Simulation summary

Formula & Space group & System & Method & Result & expt. \\
\hline
RbAlGe2O6 & P1, #1 & - & r²SCAN+rVV10 & enthalpy of formation -2.26 eV per atom & - \\
Li2NbH7 & P1, #1 & - & r2SCAN meta-GGA & mass per unit volume 2.26 g cm⁻³; formation energy with respect to competing phases -30 meV atom⁻¹; atomization energy per atom 2.89 eV per atom & - \\
Tl2OsF6 & C2/m, #12 & - & r2SCAN meta-GGA & enthalpy of formation -1.99 eV per atom & - \\
Ti3Ni3GaSi2 & P-62m, #189 & - & r2SCAN meta-GGA & mass per unit volume 6.21 g cm⁻³; formation energy with respect to competing phases 36 meV atom⁻¹; atomization energy per atom 5.20 eV per atom; Fermi-level density of states 0.58 per eV per atom & - \\
GaAl3N4 & Pmn2_1, #31 & - & an optimally tuned hybrid with spin-orbit coupling & calculated band-gap energy 5.70 eV & GaAl3N4 (alloy, P63mc): band gap 5.2 eV (film, doped, 295 K, photoluminescence) \\
Pb2YF7 & P1, #1 & - & r²SCANh & cell volume per atom 14.4 Å³/atom & - \\
MoReB & P4/mbm, #127 & - & r2SCAN meta-GGA & enthalpy of formation -0.31 eV per atom & - \\
Mn2GeRuO6 & R3, #146 & transition: Curie & PBE+U linear response, mean field & MFA Curie temperature from linear-response Jij 391 K & - \\